WC predicts that hcp Fe in P63/mmc has a lowest Γ-point phonon frequency excluding acoustic modes (imaginary reported as negative) of 242.3 1/cm.
r2SCAN predicts that VCo in Pm-3m (remark: without LO-TO splitting) has a highest optical phonon frequency at Γ of 236 1/cm.
HSE06 predicts that HgZn4Te5 in I-4m2 (+3.6% shear strain between [100] and [001]) has an avg. NN distance rNN of 2.670 Å, a shortest Te nearest-neighbour distance of 2.646 Å and a longest Te bond length in the first coordination shell of 2.822 Å.
LDA gives PdLu in Pm3̄m, cubic (keeping the ScPd lattice) a mean density of states in a window of roughly ±0.2 eV centred on EF of 0.520 states/eV per atom and an average Fermi velocity of 8.052 10⁵ m/s.
HSE06 gives KIn2 in Imma (remark: without LO-TO splitting) a highest optical phonon frequency at Γ of 128 1/cm.
r²SCAN+rVV10 gives CuPb₂O₂F₂ in I4/mmm, tetragonal (keeping the Ba₂CuO₂F₂ lattice) a mean density of states in a window of roughly ±0.2 eV centred on EF of 0.132 states/eV per atom.
DSH gives Cl₃F in Cmc2₁, orthorhombic a calculated band gap of 7.07 eV.
PBEsol gives Tl₂CaSiSe₄ in I4̄2m, tetragonal (remark: without LO-TO splitting) a highest optical phonon frequency at Γ of 389 1/cm.
r2SCAN gives HfNa₂Rb₂S₄ in C222, orthorhombic (remark: without LO-TO splitting) a highest optical phonon frequency at Γ of 374 1/cm.
AM05 predicts that CuInMg in P4/nmm, tetragonal (remark: doubtful) has a mean density of states in a window of roughly ±0.2 eV centred on EF of 0.328 states/eV per atom.
rVV10 predicts that PbMg₂I₆ in C2/m, monoclinic has a bulk elastic modulus of 18 GPa.
PBEsol predicts that AgCuFr₂O₄ in Amm2, orthorhombic (uniaxially strained by +1% along [100]) has a volume of 23.8 Å³/atom.
r2SCAN gives TiRu₅Si₄ in P4/mmm, tetragonal a phonon-induced electrical resistivity parallel to the basal plane at 300 K of 8.963 uOhm cm, a phonon-limited resistivity along the c axis at 300 K of 27.23 uOhm cm, a λep of 0.259 and a 300 K electron mean free path of 20.19 nm.
PBEsol gives Y₂SrO₄ in Fd3̄m, cubic a lowest Γ-point phonon frequency excluding acoustic modes (imaginary reported as negative) of 102.0 1/cm, a relative permittivity εr (electronic contribution, averaged over directions) of 3.796, an average κL at 300 K of 12.63 W/m·K, a direction-averaged lattice contribution to the thermal conductivity at 300 K with every element isotopically pure of 12.64 W/m·K, a polarization-averaged long-wavelength refractive index of 1.948 and a birefringence Δn (ne − no) of 0.000. Experimentally, Y2SrO4 (Pnma) has a thermal conductivity of 7.6 W/(m K) (polycrystal, 99% dense, 300 K, laser flash with DSC heat capacity).
PBEsol predicts that BiSeO in I4/mmm, tetragonal (uniaxially strained by +2% along [001], zero transverse strain) has a calculated band gap of 0.32 eV.
r2SCAN predicts that NiCu6Zn in P4/mmm has an a-axis length of 5.082 Å, a lattice constant c of 3.564 Å, a volumetric mass density of 9.116 g/cc and an avg. NN distance rNN of 2.516 Å.
r2SCAN predicts that Nb₂Hf₂CN₃ in Cmmm, orthorhombic has a calculated band gap of 0.00 eV.
r2SCAN gives rhombohedral Ni₃C (biaxially strained by -1.2% in the (0001) plane) a strain perpendicular to the (0001) plane of 1.371 %.
rSCAN gives TiSi₂C₃ in P3m1, trigonal (+1% equibiaxial strain in (101̄0), other strain components zero) a calculated band gap of 1.37 eV.
optB86b-vdW predicts that ordered BeGeP₁.₅Sb₀.₅ in C2, monoclinic (keeping the Be₂Ge₂P₃As lattice) has a calculated smallest direct gap of 0.662 eV.
MS0 gives LuCuO2 in R-3m (+1% biaxial strain in the (10-10) plane) a volume of 14.8 Å³/atom.
HSE06 gives Li₃PS₄ in P4̄3m, cubic a lowest Γ-point phonon frequency excluding acoustic modes (imaginary reported as negative) of 119.3 1/cm.
PBEsol predicts that Ge₂MgS₂Te in P3m1, trigonal has a volumetric mass density of 4.690 g/cc, an avg. NN distance rNN of 2.657 Å, an a-axis length of 3.920 Å, a lattice constant c of 9.611 Å and a mean distance d_avg of the 3 nearest atoms from the Mg site of 2.538 Å.
AM05 gives BaCaPBr in R3m a volume of 31.3 Å³/atom.